r2SCAN run on CuPt-ordered InGaAs2 (01-15) finished: surface energy = 0.79 J/m2
r2SCAN run on Au2Ga3 (P63/mmc) finished: formation energy = -0.22 eV/atom
HSE06 run on CaVOS2 (C2/m) finished: theoretical band gap = 0.00 eV
r2SCAN run on Sc2TiIr5B2 (P4/mbm, no. 127) finished: volume = 13.6 Å³/atom
r2SCAN+rVV10 run on InAl2As3 (Cc) finished: formation energy = -0.52 eV/atom
r2SCAN+rVV10 run on Nd3NSe3 (Pnma, no. 62) (remark: 4f moments left out) finished: net magnetic moment = 0.00 μB/atom
r2SCAN run on Mn6Ni16Si7 (Fm-3m) finished: chroma C* = 3, lightness L* = 79, redness a* = 0.00, yellowness b* = 3, least plasma energy over polarisations = 1.68 eV, ratio of the second-greatest to the greatest of the three principal plasma energies = 1
DD-r2SCANH with spin-orbit coupling run on Sr2SiS4 (P21, no. 4) finished: theoretical band gap = 4.95 eV; vs lab value: Sr2SiS4 (monoclinic P21/m): band gap 4.35 eV (powder, diffuse reflectance)
r2SCAN run on CaSn(AsO4)2 (C2/c, no. 15) finished: formation energy = -1.87 eV/atom
r2SCAN run on Ga4SnSb2Te (I-42m), (110) surface finished: surface energy = 0.53 J/m2
Meep, on r2SCAN+rVV10 run on Zr10In3Bi3 (P-62m, no. 189) finished: wire-grid extinction ratio at 193 nm = 22.8 dB, wire-grid transmittance at 193 nm = 31 %
r2SCAN run on Sc2ZrC2 (R-3m, no. 166) finished: formation energy = -0.74 eV/atom
r2SCAN+rVV10 run on YAgS2 (10-14) (R3m, no. 160) (remark: may be polar) finished: surface energy = 0.68 J/m2
r2SCAN run on MgHg4S5 (118) (I-4m2, no. 119) finished: surface energy = 0.36 J/m2
r2SCAN run on MnGa4 (411) (Im-3m, no. 229) finished: surface energy = 1.24 J/m2
the Boltzmann equation for a metal (r2SCAN, scaled by Ziman's formula, with PBEsol's spin-orbit correction) run on Lu2NS (P63/mmc, no. 194) finished: phonon-limited resistivity at 77 K by Ziman's formula in r2SCAN, with any correction for spin-orbit coupling = 4.13 μΩ cm
r2SCAN+U run on CaMnTi2O6 (P42mc, no. 105) finished: density = 4.41 g/cm³, energy above competing phases = 14 meV/atom
r2SCAN+rVV10 run on ZrGe2O6 (P-31m, no. 162) finished: net magnetic moment = 0.00 μB/atom
r2SCAN run on ZnBe2Se3 (010) (Imm2, no. 44) finished: surface energy = 0.51 J/m2
r2SCAN run on Sr2Fe3O8 (122) (P-1, no. 2) finished: surface energy = 0.67 J/m2
r2SCAN run on CuInSiS4 (I-4) finished: formation energy = -0.70 eV/atom
r2SCAN+rVV10 run on In4SnSe8 (P-4) finished: density = 5.27 g/cm³, energy above competing phases = 32 meV/atom, cohesive energy = 3.33 eV/atom
G₀W₀@r2SCAN, before the exciton run on SrAlSiN3 (P21, no. 4) finished: theoretical band gap by G0W0, before the exciton = 5.34 eV
r2SCAN run on LiEuSn (Pnma, no. 62) finished: density = 5.84 g/cm³, energy above competing phases = 20 meV/atom, cohesive energy = 2.97 eV/atom, states at Fermi level = 1.06 per eV per atom